HSE06+D3 gives hcp thulium a cell volume per atom of 29.3 Å³/atom. As measured, Tm (P63/mmc) has a volume of 30.10 Å³/atom (diffraction). revTPSS predicts that ZnSb2O6 in P42/mnm has a cell volume per atom of 11.5 Å³/atom. Measurements on it find a volume of 11.19 Å³/atom (diffraction). r2SCAN predicts that La4ZnN2 in Cmcm has a cell volume per atom of 23.9 Å³/atom. r2SCAN predicts that CrGeOS in P1 has a cell volume per atom of 17.6 Å³/atom. revTPSS gives KSb in P21/c a cell volume per atom of 38.8 Å³/atom. Measurements on it find a volume of 37.95 Å³/atom (diffraction). r2SCAN gives Ca4RhSn in C2/c a cell volume per atom of 30.0 Å³/atom. r²SCAN+rVV10 predicts that GeNbSe4 in P2_1 has a cell volume per atom of 23.3 Å³/atom. r²SCAN+rVV10 gives Ba12As5N2 in C2/m a cell volume per atom of 38.4 Å³/atom. r2SCAN gives BaSr3Ca3 in R-3 a cell volume per atom of 52.4 Å³/atom. revTPSS predicts that stibnite diantimony trisulfide has a cell volume per atom of 24.9 Å³/atom. When it is measured, the volume is 24.25 Å³/atom (173 K, diffraction). r2SCAN gives Ca3Pt6Si2 in Im-3m a cell volume per atom of 18.8 Å³/atom. r²SCAN+rVV10 gives Cs2NbAt2Br4 in I4/mmm a cell volume per atom of 38.2 Å³/atom. r²SCAN+U predicts that Cu3TiO4 in C2/m has a cell volume per atom of 11.9 Å³/atom. r2SCAN predicts that K2N2F in C2/m has a cell volume per atom of 18.6 Å³/atom. HSEsol gives bismuth manganese trioxide in C2/c a cell volume per atom of 12.1 Å³/atom. r2SCAN predicts that FrPoF6 in R-3m has a cell volume per atom of 21.2 Å³/atom. r²SCAN+rVV10 predicts that La6ReCl10 in P1 has a cell volume per atom of 29.4 Å³/atom. r2SCAN predicts that Fr2AlF6 in Fm-3m has a cell volume per atom of 21.3 Å³/atom.